Calculated properties

BiSeI (P21/m), +1% biaxial strain in the (100) plane; rev-vdW-DF2; volume: 35.9 Å³ per atom; vs lab value: unstrained BiSeI (Pnma): volume 32.34 Å³/atom (293 K, diffraction)
rhombohedral Pb3Ge3Si2 (R3m, rhombohedral); DFT (PBEsol); volume: 26.9 Å³ per atom
orthorhombic Cu2AgCd3Mg2 (C222, orthorhombic); DFT (PBEsol); volume: 16.9 Å³ per atom
Ta2V2CrRh (Cm); DFT (PBEsol); volume: 14.4 Å³ per atom
hexagonal Co3Mo (P-6m2, hexagonal); hybrid DFT (HSE06) (remark: doubtful: it relaxed to a cell whose proportions differ from the given one's by over 8%); volume: 13.2 Å³ per atom; vs lab value: Co3Mo (P63/mmc): volume 11.69 Å³/atom (diffraction)
MgCdZnSnS4 (I-4); DFT (PBEsol); volume: 24.4 Å³ per atom
Li3BiSe4 (I4/mmm); DFT (r2SCAN); volume: 21.6 Å³ per atom
monoclinic TaBiPb2O6 (C2/m, monoclinic), (100)-plane biaxial strain: -2%; MACE-MPA-0 (machine-learned potential); volume: 15.1 Å³ per atom
rock-salt HgO (Fm-3m), at 8 GPa; DFT (r2SCAN); volume: 13.8 Å³ per atom; vs lab value: HgO (Imm2) at ambient pressure: volume 16.13 Å³/atom (diffraction)
orthorhombic FeCaOS (Cmc2_1, orthorhombic); hybrid DFT (HSE06); volume: 17.9 Å³ per atom; vs lab value: FeCaOS (P63mc): volume 17.29 Å³/atom (293 K, diffraction)
Ta8Mo (I4/mmm); EAM (force field); volume: 17.7 Å³ per atom
trigonal W2TiS8 (P-3m1, trigonal); rev-vdW-DF2; volume: 23.7 Å³ per atom
cubic Hg3CdS4 (P-43m, cubic), (110)-plane biaxial strain: -3%; Stillinger-Weber (force field); volume: 24.2 Å³ per atom
rhombohedral CrTa7 (R-3m, rhombohedral); DFT (PBEsol); volume: 16.9 Å³ per atom
orthorhombic SnHf2O (Fdd2, orthorhombic); PET-OMat-S (machine-learned potential); volume: 18.2 Å³ per atom
tetragonal SnIn4Ni3 (P4mm, tetragonal), uniaxial strain ε = +0.75% along [110]; SevenNet-0 (machine-learned potential); volume: 18.6 Å³ per atom
triclinic C18H18Cl2N2O2 (P-1, triclinic), (010)-plane biaxial strain: -2%; r²SCAN+D3(BJ); volume: 9.5 Å³ per atom; vs lab value: unstrained C18H18Cl2N2O2 (P-1): volume 10.47 Å³/atom (295 K, diffraction)
trigonal Al2Co8TiW (P3m1, trigonal); DFT (PBEsol); volume: 11.5 Å³ per atom
trigonal VZrSnS6 (P3m1, trigonal); rev-vdW-DF2; volume: 20.9 Å³ per atom
monoclinic C10H22Cl4Se2Sn (C2/c, monoclinic), at 2 gigapascals; MACE-MPA-0+D3(BJ) (machine-learned potential); volume: 11.1 Å³ per atom; vs lab value: C10H22Cl4Se2Sn (C2/c) at ambient pressure: volume 11.67 Å³/atom (120 K, diffraction)
cubic InPt7 (Fm-3m, cubic); hybrid DFT (HSE06); volume: 15.6 Å³ per atom
Ga2Al4P5As (P3m1), -3% biaxial strain in the (0001) plane; DFT (r2SCAN); volume: 19.9 Å³ per atom
tetragonal CoIrCeSi2 (I-4m2, tetragonal); rMS-RPBEl; volume: 15.8 Å³ per atom
monoclinic K5Br4I (C2/m, monoclinic); PET-MAD-S 1.6 (machine-learned potential); volume: 37.7 Å³ per atom